crystal, space group, system, theory, result, observed
C2GeSi5, Cmm2, -, DFT (r2SCAN), D_calc 3.260 g/cm³; mean nearest-neighbor separation 2.074 angstrom; a-axis length 6.883 angstrom; lattice constant b 6.970 angstrom; unit-cell parameter c 5.035 angstrom; mean distance between the carbon site and the 4 closest atoms 2.018 angstrom, -
monoclinic ordered Mg₀.₅Hg₀.₅Te₅, C2/m, -, PBE+D3(BJ), D_calc 6.587 g/cm³; mean nearest-neighbor separation 2.838 angstrom; a-axis length 10.94 angstrom; lattice constant b 7.988 angstrom; unit-cell parameter c 9.003 angstrom; cell angle beta (conventional cell) 105.9 °, -
trigonal GaGe₂SbSe₅, P3m1, -, rev-vdW-DF2, D_calc 5.739 g/cm³; mean nearest-neighbor separation 2.735 angstrom; a-axis length 3.937 angstrom; unit-cell parameter c 15.77 angstrom; mean distance between the gallium site and the 6 closest atoms 2.714 angstrom, -
monoclinic Co₃GePtSi₃, Pm, -, DFT-PBE, D_calc 8.435 g/cm³; mean nearest-neighbor separation 2.315 angstrom; a-axis length 5.297 angstrom; lattice constant b 3.263 angstrom; unit-cell parameter c 6.022 angstrom; cell angle beta (conventional cell) 90.33 °, -
monoclinic Ge₂SiTe₈Zr, C2/m, -, DFT (LDA), D_calc 6.328 g/cm³; mean nearest-neighbor separation 2.780 angstrom; a-axis length 14.32 angstrom; lattice constant b 8.314 angstrom; unit-cell parameter c 5.667 angstrom; cell angle beta (conventional cell) 90.73 °, -
B2 AlRu, Pm-3m, -, DFT (LDA), D_calc 8.235 g/cm³; mean nearest-neighbor separation 2.560 angstrom; a-axis length 2.956 angstrom; mean distance between the aluminum site and the 8 closest atoms 2.560 angstrom, "density = 7.95 g/cm³ (B2), a = 2.992 Å (quoted from Fleischer et al.)"
hexagonal MoReSe₄, P6̄m2, -, PBE+D3(BJ), D_calc 8.563 g/cm³; mean nearest-neighbor separation 2.524 angstrom; a-axis length 3.258 angstrom; unit-cell parameter c 12.62 angstrom; mean distance between the molybdenum site and the 6 closest atoms 2.524 angstrom, -
orthorhombic AgCuNi₂, Amm2, -, DFT-PBEsol, D_calc 9.865 g/cm³; mean nearest-neighbor separation 2.491 angstrom; a-axis length 4.212 angstrom; lattice constant b 5.200 angstrom; unit-cell parameter c 8.879 angstrom; mean distance between the silver site and the 12 closest atoms 2.599 angstrom, -
monoclinic B₄InSb₅, Cm, -, DFT (r2SCAN), D_calc 6.095 g/cm³; mean nearest-neighbor separation 2.339 angstrom; a-axis length 12.90 angstrom; lattice constant b 3.853 angstrom; unit-cell parameter c 9.595 angstrom; cell angle beta (conventional cell) 118.8 °, -
YbPbSe2, R-3m, -, DFT-PBEsol, D_calc 8.412 g/cm³; mean nearest-neighbor separation 2.950 angstrom; a-axis length 4.202 angstrom; unit-cell parameter c 20.84 angstrom; mean distance between the selenium site and the 6 closest atoms 2.985 angstrom, -
monoclinic HfSi₆TiW, P2, -, DFT (r2SCAN), D_calc 7.428 g/cm³; mean nearest-neighbor separation 2.549 angstrom; a-axis length 4.758 angstrom; lattice constant b 6.563 angstrom; unit-cell parameter c 4.759 angstrom; cell angle beta (conventional cell) 119.5 °, -
orthorhombic GeNiPdSi, Pmc2₁, -, DFT-PBEsol, D_calc 7.968 g/cm³; mean nearest-neighbor separation 2.351 angstrom; a-axis length 3.433 angstrom; lattice constant b 5.956 angstrom; unit-cell parameter c 5.418 angstrom; mean distance between the palladium site and the 10 closest atoms 2.657 angstrom, -
AgBiCl4, C2/m, -, PBE+D3(BJ), D_calc 4.615 g/cm³; mean nearest-neighbor separation 2.724 angstrom; a-axis length 11.77 angstrom; lattice constant b 4.036 angstrom; unit-cell parameter c 7.041 angstrom; cell angle beta (conventional cell) 99.40 °, -
rhombohedral As₂CoCuSi₂, R3m, -, DFT-PBEsol, D_calc 6.024 g/cm³; mean nearest-neighbor separation 2.409 angstrom; a-axis length 3.896 angstrom; unit-cell parameter c 20.67 angstrom; mean distance between the copper site and the 8 closest atoms 2.515 angstrom, -
trigonal Ni₃RuSi₂, P3̄m1, -, DFT-PBE, D_calc 7.984 g/cm³; mean nearest-neighbor separation 2.373 angstrom; a-axis length 3.930 angstrom; unit-cell parameter c 5.182 angstrom; mean distance between the ruthenium site and the 14 closest atoms 2.633 angstrom, -
B1 InN, -, started as rocksalt, DFT-PBE, D_calc 8.198 g/cm³; mean nearest-neighbor separation 2.354 angstrom; a-axis length 4.708 angstrom; shortest In–X distance (X any atom) 2.354 angstrom, "InN (wurtzite, P63mc): density = 6.916 g/cm³ (X-ray density)"
tetragonal InLaRh₂Sn, I4mm, -, DFT-PBEsol, D_calc 8.882 g/cm³; mean nearest-neighbor separation 2.749 angstrom; a-axis length 4.431 angstrom; unit-cell parameter c 11.01 angstrom; mean distance between the tin site and the 5 closest atoms 2.621 angstrom, -
GaAlO3, Pm-3m, -, DFT (LDA), D_calc 5.132 g/cm³; mean nearest-neighbor separation 1.951 angstrom; a-axis length 3.604 angstrom; mean distance between the gallium site and the 12 closest atoms 2.549 angstrom, -
K2AgI3, P-3m1, -, DFT-PBEsol, D_calc 4.311 g/cm³; mean nearest-neighbor separation 3.258 angstrom; a-axis length 4.625 angstrom; unit-cell parameter c 11.79 angstrom; mean distance between the iodine site and the 6 closest atoms 3.325 angstrom, -
hexagonal FS₃ScZn₂, P6̄m2, -, DFT-PBEsol, D_calc 4.553 g/cm³; mean nearest-neighbor separation 2.386 angstrom; a-axis length 3.607 angstrom; unit-cell parameter c 9.417 angstrom; average S-site bond length (first coordination sphere) 2.660 angstrom, -
fcc Cs, -, -, DFT-PBEsol, D_calc 2.015 g/cm³; mean nearest-neighbor separation 5.370 angstrom; a-axis length 7.595 angstrom; shortest Cs–X distance (X any atom) 5.370 angstrom, Cs (Im-3m): density = 1.87 g/cm³ (293 K)
GaAlInP3, Cm, -, DFT-PBEsol, D_calc 3.850 g/cm³; mean nearest-neighbor separation 2.386 angstrom; a-axis length 13.71 angstrom; lattice constant b 7.916 angstrom; unit-cell parameter c 9.678 angstrom; cell angle beta (conventional cell) 90.04 °, -
hexagonal AlAs₂InSn₄, P6̄m2, -, DFT-PBEsol, D_calc 6.436 g/cm³; mean nearest-neighbor separation 2.869 angstrom; a-axis length 3.919 angstrom; unit-cell parameter c 14.86 angstrom; mean distance between the arsenic site and the 6 closest atoms 2.844 angstrom, -
cubic Cd₃Pd, Pm3̄m, -, DFT-PBE, D_calc 9.560 g/cm³; mean nearest-neighbor separation 3.009 angstrom; a-axis length 4.256 angstrom; mean distance between the cadmium site and the 12 closest atoms 3.009 angstrom, -